cubic Laves phase NbCo2 | GGA-PBEsol | cell volume per atom: 12.2 Å³/atom [experiment: volume 12.95 Å³/atom (diffraction)]
Nb4N5 [I4/m], +0.75% uniaxial strain along [100] | GGA-PBEsol | cell volume per atom: 11.1 Å³/atom [experiment: unstrained Nb4N5 (I4/m): volume 11.28 Å³/atom (diffraction)]
Ge5SSeTe3 [Cm], +2% biaxial strain in the (001) plane | PET-OMAD-S (machine-learned potential) | cell volume per atom: 24.6 Å³/atom
magnesium metastannate [P21/m] | rVV10 | cell volume per atom: 14.2 Å³/atom
TiNbRu [I4mm] | PET-MAD-S 1.6 (machine-learned potential) | cell volume per atom: 16.0 Å³/atom
SrSn4Se5 [Immm] | HISS+SOC | cell volume per atom: 28.0 Å³/atom
fluorite-type stannic oxide | GGA-PBEsol | cell volume per atom: 11.0 Å³/atom [experiment: SnO2 (P42/mnm): volume 11.92 Å³/atom (diffraction)]
Ba2CuNiO4 [C2/m] | SevenNet-l3i5+D3(BJ) (machine-learned potential) | cell volume per atom: 15.8 Å³/atom
Co3Ni [Pm-3m], at 6 GPa | PET-OMat-S (machine-learned potential) | cell volume per atom: 10.5 Å³/atom
RuWP2 [P63/mmc] | r²SCAN | cell volume per atom: 14.3 Å³/atom
Ca2PdNiZn [Imm2], at 20 GPa | r2SCAN+rVV10 | cell volume per atom: 16.3 Å³/atom
Ta3Ir [Pm-3n] | GGA-PBEsol | cell volume per atom: 16.7 Å³/atom